| Formula | Symmetry | Case | Method | Remark | Result | experiment |
|---|---|---|---|---|---|---|
| hexagonal Ta$_{2}$NbN$_{3}$ | No. 174 | - | revTPSS | - | computed band gap 0.0 eV | - |
| monoclinic In$_{2}$Al$_{4}$P$_{3}$As$_{3}$ | No. 8 | - | WC | - | energy of formation -0.4 eV/atom | - |
| MnS | I-4m2 | -2% biaxial strain in the (001) plane | DFT-PBE | - | volume 20 Å³/atom | unstrained MnS (F-43m): volume 21.95 Å³/atom (diffraction) |
| K2SeBr6 | Fm-3m | -1% uniaxial strain along [110] | DFT (LDA) | - | density 4.130 g/cm³; mean distance to the nearest neighbour 2.764 Å; shortest distance from Se to its first shell of neighbours 2.543 Å; longest distance from Se to its first shell of neighbours 2.547 Å; mean transverse strain 0.292 % | - |
| Ir2TlGe2 | P-3m1 | - | PET-OMat-S (machine-learned potential) | - | bulk modulus 133 GPa | - |
| rhombohedral In$_{3}$GaAl$_{4}$O$_{12}$ | No. 146 | under an applied pressure of 20 GPa | DFT-PBEsol | doubtful | hole mass (harmonic mean over directions) 2.851 m_e | - |
| rhombohedral GaAl$_{6}$N$_{7}$ | No. 160 | -0.5% biaxial strain parallel to (0001) | DFT-PBEsol | - | hole mass (harmonic mean over directions) 0.719 m_e; energy relative to the unstrained cell 0.861 meV/atom; mean in-plane stress, positive in tension -2.476 GPa | - |
| orthorhombic KAuS | No. 63 | uniaxial [001] strain of -1.6% | SevenNet-0 (machine-learned potential) | doubtful: it relaxed to a cell whose proportions differ from the given one's by over 8% | energy relative to the unstrained cell 0.163 meV/atom; uniaxial stress, positive in tension -0.094 GPa | - |